According to r2SCAN+rVV10, orthorhombic In2 N5 Sc3 in Immm (remark: doubtful: it includes the strain energy of another functional's geometry) has a formation enthalpy of -1.3 eV/atom.
According to revTPSS, a neutral Ti vacancy in TiAl in P-6m2 (36-atom cell) has a density of states within about 0.4 eV of the Fermi energy of 1.018 states/eV per atom.
According to DFT-r2SCAN, orthorhombic Co2 Mo2 Si3 Ti1 in Cmcm has a density of states within about 0.4 eV of the Fermi energy of 0.429 states/eV per atom.
At the DFT-HSE06 level, the (010) face of orthorhombic magnesium silicon nitride in Pna21 (16.2 Å film) shows a computed Eg (direct) of 4.476 eV. Experiment gives MgSiN2 (Pna21) a smallest direct gap of 6.35 eV (film, optical transmittance).
According to DFT-r2SCAN, the (010) surface of Fe3Co in Cmmm (6.0 Å film) has a computed band gap of 0.0 eV.
At the DFT-PBEsol level, Ba4HfSnPb2O12 in I4/mmm shows a CBM effective mass of 0.21 m_0.
According to HSE06@PBE, rhombohedral As1 Cd2 P1 Se6 in R3 has a computed Eg (direct) of 1.719 eV.
According to PBE+D3(BJ), the (11-20) surface of Hg2AsI in R3m (9.0 Å film) has a computed band gap of 1.4 eV.
At the MACE-MPA-0 (machine-learned potential) level, the (110) face of cubic H6 Li1 Na1 Si1 in F-43m (10.0 Å film) shows a specific surface energy of 0.4 J/m2.
At the DFT-HSE06 level, the (010) face of anticotunnite sodium monosulfide (4.3 Å film) shows a computed band gap of 2.4 eV.
According to BLYP, the (100) face of bronze-phase titanium(IV) oxide (17.5 Å film) has an ionisation energy of 7.1 eV. In experiments on TiO2 (anatase, I41/amd), the ionisation energy is 7.3 eV (valence band maximum relative to vacuum).
According to r2SCAN+D3(BJ)-ATM, the (100) face of orthorhombic Al2 Ca3 Ga1 Sb1 in Imm2 (6.5 Å film) has a computed band gap of 0.0 eV.